DFT results

Task: estimate the r2SCAN+D3(BJ) result for phenanthrene (C14H10) (at 2 GPa).
Answer: lattice constant a 7.945 Å, lattice constant b 5.669 Å, lattice constant c 8.980 Å, density 1.471 g/cm³, mean distance to the nearest neighbour 1.135 Å and shortest distance from H to its first shell of neighbours 1.078 Å
Experimentally, C14H10 (P21) has a = 8.474, b = 6.172, c = 9.48 Å (299 K, X-ray diffraction, on the paper's own axes).

Task: estimate the HSE06 result for Cd2SrH6 (C2/m, #12).
Answer: computed band gap 2.62 eV

Q: What does PBEsol give for InAlSr6O2 (Fm-3m, #225) (-1.5% biaxial strain in the (001) plane)?
A: The density of states within about 0.2 eV of the Fermi level is 0.939 states/eV per atom, the energy relative to the unstrained cell is 1.571 meV/atom and the mean in-plane stress, positive in tension is -0.742 GPa.

Task: estimate the mTASK result for HgCa2C3N6 (C2/m, #12).
Answer: mean electron effective mass 1.10 electron masses